DFT-PBE run on AgBiO2 in R-3m, +0.5% biaxial strain in the (0001) plane finished: lowest optical phonon at the zone centre (negative if imaginary) = 31.80 cm⁻¹, mean electronic relative permittivity = 6.420, long-wavelength refractive index (mean over directions) = 2.534
DFT-PBEsol run on rhombohedral AlAs4In6Sb3 in R3m, +1% equibiaxial strain in (0001) finished: volume = 31.1 Å³/atom
DFT (LDA) run on Hf5NbN6 in C2/m, -1.5% biaxial strain in the (001) plane finished: density of states within about 0.4 eV of the Fermi level = 0.295 states/eV per atom
DFT-PBE run on orthorhombic ordered Hf0.25Ti0.75Si in Pmmm finished: density of states within about 0.2 eV of the Fermi level = 0.524 states/eV per atom
DFT (LDA) run on orthorhombic AuPdSn8 in C222, uniaxial strain ε = -1.5% along [010] finished: volume = 23.5 Å³/atom
DFT (LDA) run on Ge5Sn in P3m1 (remark: doubtful) finished: density of states within about 0.2 eV of the Fermi level = 0.063 states/eV per atom
DFT (LDA) run on Li3AsO4 in Pmn21, +2.4% uniaxial strain along [001] finished: hole mass (harmonic mean over directions) = 2.916 m_e
DFT-PBE run on frankdicksonite (BaF2) (remark: doubtful) finished: hole mass (harmonic mean over directions) = 4.209 m_e
DFT-PBEsol run on orthorhombic GeO6Si2 in C222, +2% equibiaxial strain in (100) finished: lattice constant a = 5.043 Å, lattice constant b = 9.229 Å, lattice constant c = 5.782 Å, density = 2.774 g/cm³, mean distance to the nearest neighbour = 1.636 Å, shortest distance from O to its first shell of neighbours = 1.618 Å
DFT-PBE run on BaHfPCl in R3m (remark: doubtful: it includes the strain energy of another functional's geometry) finished: formation energy = -1.16 eV/atom
DFT-r2SCAN run on hexagonal C3MoW2 in P-6m2, uniaxial strain ε = +1% along [11-20] finished: computed band gap = 0.00 eV
MACE-MPA-0 (machine-learned potential) run on monoclinic NiPdPt2Si4 in Pm, at a pressure of 5 GPa finished: volume = 14.0 Å³/atom
RPBE run on wurtzite InN (remark: without LO-TO splitting) finished: highest zone-center phonon = 530 cm-1 [measured: InN (F-43m): highest zone-centre phonon 457 cm⁻¹ (film, Raman scattering)]
LDA (VWN) run on cubic Ru3Si in Fm-3m finished: density of states within about 0.2 eV of the Fermi level = 1.492 states/eV per atom, mean Fermi velocity = 2.197 10⁵ m/s, spin polarisation near the Fermi level = 8.47 %, largest spin moment on one atom = 0.753 μB
DFT-PBEsol run on trigonal C2Hf2NNb in P3m1 finished: density = 11.67 g/cm³, mean distance to the nearest neighbour = 2.240 Å, lattice constant a = 3.204 Å, lattice constant c = 7.809 Å, mean distance from the Nb site to its 6 nearest neighbours = 2.239 Å
DFT-PBEsol run on trigonal AlAsGaSb in P3m1 finished: formation energy = -0.23 eV/atom
DFT (LDA) run on stannite-type Cu2MnS4Sn, uniaxial strain ε = +1.5% along [100] finished: density of states within about 0.2 eV of the Fermi level = 0.169 states/eV per atom, spin polarisation near the Fermi level = 20.31 %, largest spin moment on one atom = 3.911 μB [measured: unstrained Cu2MnS4Sn (I-42m): ordered moment 4.28 μB (single crystal, for Mn, 2 K, single-crystal neutron diffraction)]
DFT-r2SCAN run on Sn2CGe in Cm finished: formation energy = 0.57 eV/atom
DFT-PBEsol run on CSiO4 in F-43m finished: formation energy = -1.69 eV/atom
vdW-DF run on orthorhombic Hf2O8VZr in Cmmm, biaxially strained by -3.6% in the (001) plane, cell otherwise fixed finished: density of states within about 0.4 eV of the Fermi level = 0.251 states/eV per atom, spin polarisation near the Fermi level = 99.14 %, largest spin moment on one atom = 0.957 μB, energy relative to the unstrained cell = 46.29 meV/atom, mean in-plane stress, positive in tension = -18.24 GPa
DFT-r2SCAN run on karrooite (MgTi2O5) in Cmcm, -1% biaxial strain in the (100) plane finished: lattice constant a = 3.769 Å, lattice constant b = 9.631 Å, lattice constant c = 9.903 Å, density = 3.696 g/cm³, mean distance to the nearest neighbour = 1.887 Å, shortest distance from O to its first shell of neighbours = 1.807 Å [measured: MgTi2O5 (Cmcm): a = 3.745, b = 9.749, c = 9.991 Å (powder XRD, on the paper's own axes); unstrained MgTi2O5 (Cmcm): density 3.66 g/cm³]
B3LYP run on ScGe2SbTe5 in P3m1, -2.4% biaxial strain in the (0001) plane (remark: doubtful: it includes the strain energy of another functional's geometry) finished: energy relative to the unstrained cell = 17.00 meV/atom
EAM (force field) run on trigonal Al2Cu in P-3m1 (remark: doubtful: it relaxed to a cell whose proportions differ from the given one's by over 8%) finished: volume = 15.2 Å³/atom [measured: Al2Cu (I4/mcm): volume 14.96 Å³/atom (diffraction)]
DFT-PBEsol run on MgZn2O3 in P-3m1 finished: static dielectric constant = 18.8
vdW-DF-cx run on cubic HgY in Pm-3m, -1% equibiaxial strain in (001) finished: volume = 24.1 Å³/atom [measured: unstrained HgY (Pm-3m): volume 24.96 Å³/atom (diffraction)]
DFT-PBEsol run on rhombohedral FeO3Sb in R3c, ferromagnetic order finished: density of states within about 0.2 eV of the Fermi level = 0.691 states/eV per atom, spin polarisation near the Fermi level = -62.26 %, largest spin moment on one atom = 2.273 μB
vdW-DF-cx run on monoclinic ordered CdS0.875Se0.125 in P2/m finished: volume = 20.2 Å³/atom
revPBE run on hexagonal AlC2GaHf4 in P-6m2 finished: density of states within about 0.2 eV of the Fermi level = 0.294 states/eV per atom
DFT-PBE run on tetragonal B2Mo5Si in I4/mcm, at a pressure of 20 GPa finished: density of states within about 0.4 eV of the Fermi level = 0.562 states/eV per atom
SevenNet-0 (machine-learned potential) run on tetragonal As2CoEuMn in I-4m2 finished: volume = 17.8 Å³/atom
DFT-r2SCAN run on MnFeCo4Ni2 in P3m1, +2% biaxial strain in the (0001) plane, other dimensions held finished: magnetic moment = 1.82 μB/atom
DFT-PBEsol run on tetragonal Nb3O8Zr in I-42m, -1.5% equibiaxial strain in (110) finished: lattice constant a = 4.969 Å, lattice constant c = 9.965 Å, density = 6.723 g/cm³, mean distance to the nearest neighbour = 2.141 Å, shortest distance from Nb to its first shell of neighbours = 2.135 Å, longest distance from Nb to its first shell of neighbours = 2.143 Å